{"formula": "tetragonal GdCo2SnGe", "sg": "I4mm", "xc": "DFT (PBE)", "atomic volume [A^3/atom]": 17.9}
{"formula": "orthorhombic SiO2 (silica)", "sg": "Ima2", "case": "biaxial ε∥ = +1.5%, (100) plane", "xc": "MACE-MPA-0 (machine-learned potential)", "atomic volume [A^3/atom]": 18.8, "lab value": "unstrained SiO2 (P3121): volume 12.58 Å³/atom (diffraction)"}
{"formula": "orthorhombic ZrSiO4 (zirconium silicate)", "sg": "Cmmm", "xc": "GW (G0W0@PBE)", "theoretical band gap Eg [eV]": 3.12, "lab value": "ZrSiO4 (phase not stated): band gap 6.5 eV"}
{"formula": "CdGa2SnO6", "sg": "P-6m2", "xc": "PBEsol+D3(BJ)", "theoretical band gap Eg [eV]": 0.00}
{"formula": "tetragonal Ba3ZrNb2O9", "sg": "P4/mmm", "xc": "DFT (PBEsol)", "atomic volume [A^3/atom]": 14.0}
{"formula": "2H-tungsten diselenide", "sg": "P6_3/mmc", "case": "at a pressure of 2 GPa", "xc": "PBE+D3(BJ)", "static dielectric constant": 13.8, "lab value": "WSe2 (P63/mmc) at ambient pressure: static permittivity 9 (along c)"}
{"formula": "hexagonal HfSiC2", "sg": "P6_3mc", "xc": "DFT (PBE)", "atomic volume [A^3/atom]": 13.3}
{"formula": "MgCd2Se3", "sg": "P63mc", "xc": "DFT (PBEsol)", "remark": "doubtful: it includes the strain energy of another functional's geometry", "energy measured from that of the P3m1 ordering with an unlike-pair fraction of 33% [meV/atom]": 0.105}